First-principles data

Compound  Space group  System  Functional  Remark  Result  lab value
Ge2S3Se  Pm  -  r2SCAN meta-GGA  doubtful  electron effective mass 0.44 electron masses  -
AgCoSe2  I-42d, tetragonal  -  HSEsol  doubtful  volume 23.0 Å³ per atom  -
BaCa3Si8  R32  -  MACE-MPA-0 (machine-learned potential)  -  bulk modulus 62 GPa  -
Hf2SnSb3  P-4m2, tetragonal  (100)-plane biaxial strain: +2.25%  DFT (PBEsol)  -  volume 23.7 Å³ per atom  -
SrYAuSe3  Cmcm, orthorhombic  -  DFT (PBEsol)  -  hole mass (harmonic mean over directions) 0.311 m_e; shear modulus (Hill average) 17.46 GPa; Young's modulus (Hill average) 47.20 GPa; highest zone-centre vibration of the computed cell 189.5 cm⁻¹; Poisson's ratio (Hill average) 0.352; longitudinal speed of sound in a polycrystal 3.322 km/s  -
SrAg2GeS4  I222, orthorhombic  -  r2SCAN meta-GGA  -  lowest optical phonon at the zone centre (negative if imaginary) 53.71 cm⁻¹; mean lattice thermal conductivity at 300 K 0.717 W/(m K); mean lattice thermal conductivity at 300 K with a single isotope of each element 0.719 W/(m K)  -
In2SiS  R-3m, rhombohedral  -  r2SCAN+SOC  -  volume 21.8 Å³ per atom  -
VMo4  R-3m  -  HSE06 hybrid DFT  -  formation energy -0.10 eV per atom  -
ScInN2  C2/m  -1.2% uniaxial strain along [001]  r2SCAN meta-GGA  -  volume 12.0 Å³ per atom  -
Cd2MgS2Te  I-4m2, tetragonal  -  r2SCAN meta-GGA  -  lowest optical phonon at the zone centre (negative if imaginary) 39.84 cm⁻¹  -
NiCu2Al3  P-3m1, trigonal  -  PBEsol+DMFT  -  computed band gap 0.00 eV  -
TiFeIrIn  F-43m, cubic  -  r2SCAN meta-GGA  -  volume 14.7 Å³ per atom  -
NaTbO2  I4_1/amd, tetragonal  (001)-plane biaxial strain: -0.5%  r2SCAN meta-GGA  -  lowest optical phonon at the zone centre (negative if imaginary) 73.22 cm⁻¹  -
InAl4P4As  R3m, rhombohedral  [1-100] axis strained uniaxially by +1%  HSE06 hybrid DFT  -  computed smallest direct gap 2.733 eV  -
berndtite (tin disulfide)  P-3m1, trigonal  -  PET-MAD-S 1.6+D3(BJ) (machine-learned potential)  -  volume 22.9 Å³ per atom  -
LaAuO2  R-3m, rhombohedral  -  DD-r2SCANH  -  computed band gap 4.39 eV  -
MoP2  Cmc21  -  DFT (PBEsol)  -  density of states within about 0.2 eV of the Fermi level 0.166 states/eV per atom  -
Ga5P4As  R3m  -  r2SCAN+SOC  -  volume 20.7 Å³ per atom  -
V4InC2As  P-6m2  -  LDA (VWN)  -  density of states within about 0.2 eV of the Fermi level 0.658 states/eV per atom  -
AuPd  I4_1/amd, tetragonal  -  HSE06 hybrid DFT  -  lowest optical phonon at the zone centre (negative if imaginary) 110.0 cm⁻¹  -
Mg3HgSe4  P-43m, cubic  (111)-plane biaxial strain: +2.4%  DFT (PBEsol)  -  lowest optical phonon at the zone centre (negative if imaginary) 40.98 cm⁻¹; mean lattice thermal conductivity at 300 K 3.269 W/(m K); lattice thermal conductivity across the c axis at 300 K 3.295 W/(m K); lattice thermal conductivity along the c axis at 300 K 3.219 W/(m K); mean lattice thermal conductivity at 300 K with a single isotope of each element 3.350 W/(m K)  -
CdSiAsP  I212121  -  MACE-MPA-0 (machine-learned potential)  -  volume 23.2 Å³ per atom  -
CaRuCoAs2  I-4m2, tetragonal  -  HSE06 hybrid DFT  doubtful: it relaxed to a cell whose proportions differ from the given one's by over 8%  formation energy -0.60 eV per atom  -
L12 TiNi3  -  -  DFT (PBEsol)  -  volume 11.3 Å³ per atom  TiNi3 (P63/mmc): volume = 11.67 Å³/atom (diffraction)
C2F6O3  P-1  -  r2SCAN+rVV10  -  volume 11.5 Å³ per atom  volume = 12.73 Å³/atom (diffraction)
FeMn4  I4/m, tetragonal  at 4 GPa  r2SCAN+SOC  -  magnetic moment 0.00 μB per atom  -
Sc2SiGe  Pm, monoclinic  -  DFT (PBEsol)  -  density of states within about 0.4 eV of the Fermi level 0.517 states/eV per atom; highest zone-centre vibration of the computed cell 358.8 cm⁻¹; energy of mixing from ScSi and ScGe in the Cmcm structure 7.411 meV/atom  -
Nb2PtAl3  Cmmm, orthorhombic  -  HSE06 hybrid DFT  -  elastic Debye temperature 427.1 K  -
Nb3Rh  Pm-3n  -  PET-OMAD-S (machine-learned potential)  -  formation energy -0.27 eV per atom  -
delafossite CuAlO2  R-3m  -  PBE0  -  computed band gap 4.24 eV  -
Th2NBiO  P3m1  -  DFT (PBEsol)  -  lowest optical phonon at the zone centre (negative if imaginary) 79.30 cm⁻¹  -
MgSe  Cmc21  -  r2SCAN meta-GGA  -  elastic Debye temperature 260.8 K  -